Computed values

In experiments on unstrained NaRhO2 (R-3m), the band gap is 1.8 eV (298 K, UV-vis diffuse reflectance).
Q: What does GW (G0W0@PBE) give for O3-NaRhO2 (biaxially strained by +3% in the (0001) plane)?
A: The calculated band gap is 2.24 eV.

Experiment gives unstrained BAs (F-43m) a band gap of 1.8 eV (approximate value).
Q: What does HSE06 hybrid DFT give for cubic BAs (biaxially strained by -1.5% in the (001) plane)?
A: The calculated band gap is 1.70 eV.

When unstrained SnO2 (P42/mnm) is measured, the band gap is 3.5 eV (approximate).
Task: estimate the DFT (PBEsol) result for rutile SnO2 (-0.5% uniaxial strain parallel to [001]).
Answer: calculated band gap 0.91 eV

Q: What does r2SCAN+SOC give for tetragonal As1 Si1 W1 (space group P4/nmm) (using the NbSiAs cell parameters)?
A: The calculated band gap is 0.00 eV.

Experiment gives unstrained Au1 Cs1 (Pm-3m) an optical gap of 2.6 eV (optical absorption).
Q: What does HSE06@PBE give for cubic Au1 Cs1 (space group Pm-3m) (under biaxial strain of +2.4% in the (110) plane, other dimensions fixed)?
A: The calculated band gap is 1.06 eV.

Task: estimate the DFT (PBEsol) result for tetragonal Hf1 Pt1 Ru1 Si2 (space group I-4m2).
Answer: calculated band gap 0.00 eV

Q: What does HSEsol give for orthorhombic K2 Li2 S1 Te1 (space group Imma)?
A: The calculated band gap is 3.48 eV.

Experimentally, unstrained MgO (rock-salt, Fm-3m) has a band gap of 7.8 eV (approximate).
Q: What does GW (G0W0@PBE) give for B1 MgO (shear strain of +2.25% between the [001] and [110] directions)?
A: The calculated band gap is 7.06 eV.

Q: What does GW (G0W0@PBE) give for InAl2P2As (space group I-4m2)?
A: The calculated band gap is 2.14 eV.

When SrS (Fm-3m) is measured, the band gap is 4.3 eV (rock salt, indirect).
Task: estimate the r2SCAN meta-GGA result for rock-salt SrS (space group Fm-3m).
Answer: calculated band gap 2.91 eV

Task: estimate the HSE06@PBE result for cubic perovskite CsSrCl3.
Answer: calculated band gap 6.33 eV

Task: estimate the HSE06@PBE result for trigonal Al2 Ga1 P3 (space group P3m1).
Answer: calculated band gap 2.26 eV

In the lab, unstrained PbS (Fm-3m) shows a band gap of 0.46 eV (powder, diffuse reflectance).
Q: What does GW (G0W0@PBE) give for galena (PbS) (space group Fm-3m) (+1.5% biaxial strain in the (111) plane)?
A: The calculated band gap is 0.61 eV.

In the lab, unstrained ZnO (zinc blende, F-43m) shows a band gap of 3.27 eV.
Q: What does GW (G0W0@PBE) give for B3 ZnO (-2% uniaxial strain parallel to [001])?
A: The calculated band gap is 1.77 eV.

Q: What does DFT (PBE) give for tetragonal Al3 Mo2 (space group I4/mmm)?
A: The calculated band gap is 0.00 eV.

Task: estimate the DFT (PBEsol) result for VNbCN (space group P3m1).
Answer: calculated band gap 0.00 eV